First-principles data

crystal; space group; case; experimental value; functional; remark; result
HfNCl; R-3m; -; -; LDA; -; hole mass (harmonic mean over directions) 0.999 m_e
zinc-blende CdS; -; -; electronic permittivity 5.27 (zincblende), refractive index 2.5 (hawleyite, at 589 nm); PBEsol; doubtful; "mean electronic relative permittivity 6.479; long-wavelength refractive index (mean over directions) 2.545"
anti-NiAs-type NbN; -; -; -; PBEsol; without LO-TO splitting; highest zone-center phonon frequency 662 cm-1
BaRu₂; P6/mmm, No. 191; -; -; PBE; -; formation energy 0.41 eV/atom
ordered GeS₀.₅Se₀.₅; Pmn2₁, No. 31; -; -; rVV10; -; volume 23.6 Å³/atom
AlCNi₃; Pm3̄m, No. 221; ε_biax = -2.25% in the (001) plane, all other strains zero; -; PBEsol; -; "density of states within about 0.2 eV of the Fermi level 0.385 states/eV per atom; energy relative to the unstrained cell 19.19 meV/atom; mean in-plane stress, positive in tension -13.95 GPa"
HfZrWC; P6̄m2, No. 187; -; -; vdW-DF2; -; theoretical band gap 0.00 eV
BiAlSb2; P-4m2; -; -; r²SCAN+rVV10; -; lowest optical phonon at the zone centre (negative if imaginary) 37.25 cm⁻¹
GaAlO₃; Cm, No. 8; ε_[001] = -1%, uniaxial; -; PBEsol; -; volume 10.0 Å³/atom
VAl₃O₆; R3, No. 146; (0001)-plane biaxial strain: -3%; -; PET-OMat-S (machine-learned potential); -; volume 8.9 Å³/atom
SnGeTi₂O₈; Pmmm, No. 47; ε_[001] = +0.8%, uniaxial; -; PBE+U; -; theoretical band gap 1.73 eV
LiNbO3-type NiTiO₃; -; -; "NiTiO3 (R-3): density 5.08 g/cm³; NiTiO3 (R3c): a = 5.021, c = 13.84 Å (film, high-resolution X-ray diffraction)"; r2SCAN; -; "lattice constant a 5.004 Å; lattice constant c 13.84 Å; density 5.130 g/cm³; mean distance to the nearest neighbour 1.896 Å"
GaTaSe4; Cmmm; on the lattice of CrTaSe4; -; vdW-DF; -; density of states within about 0.2 eV of the Fermi level 0.206 states/eV per atom
Cu₂Cd₅; P6₃/mmc, No. 194; ε_[0001] = -0.75%, uniaxial; -; r2SCAN; -; density of states within about 0.4 eV of the Fermi level 0.242 states/eV per atom
β1-Ni₃Si; -; (111)-plane biaxial strain: +3.6%; -; PBEsol; -; "mean Fermi velocity 1.642 10⁵ m/s; energy relative to the unstrained cell 35.37 meV/atom; mean in-plane stress, positive in tension 14.10 GPa"
Ni; Fm-3m; -; ordered moment 0.6 μB (for Ni, reduced to saturation at 0 K); PBE; -; "density of states within about 0.2 eV of the Fermi level 1.679 states/eV per atom; mean Fermi velocity 2.870 10⁵ m/s; spin polarisation near the Fermi level -79.75 %; largest spin moment on one atom 0.635 μB"
LiFeZr₂F₁₁; C2/m, No. 12; -; -; PBE+U; -; "lattice constant a 8.952 Å; lattice constant b 6.743 Å; lattice constant c 7.924 Å; β of the conventional cell 116.9 °"
AgNiCu₂Al₄; Pmmm, No. 47; -; -; PBE; -; volume 13.8 Å³/atom
purple gold (AuAl₂); -; -; -; PBE; -; bulk modulus 107 GPa
Ag2CuPb; Pmn21; -; -; PBE+D3; doubtful: it relaxed to a cell whose proportions differ from the given one's by over 8%; volume 18.7 Å³/atom
ordered W₀.₇₅Mo₀.₂₅Se₂; Pmm2, No. 25; ε_biax = +2% in the (010) plane, all other strains zero; -; PBE+D3(BJ); -; "energy relative to the unstrained cell 10.67 meV/atom; mean in-plane stress, positive in tension 4.342 GPa"
Co₃NiSi₄; R3, No. 146; with the lattice vectors of Co₃PdSi₄; -; r²SCAN+rVV10; -; density of states within about 0.2 eV of the Fermi level 0.403 states/eV per atom
ordered Si₀.₅Sn₀.₅; Fm3̄m, No. 225; -; -; LDA; doubtful: it includes the strain energy of another functional's geometry; energy relative to the P3m1 structure 139.5 meV/atom
HfNbGe₂O₈; P4̄m2, No. 115; at p = 4.5 GPa; -; MACE-MPA-0 (machine-learned potential); -; volume 10.4 Å³/atom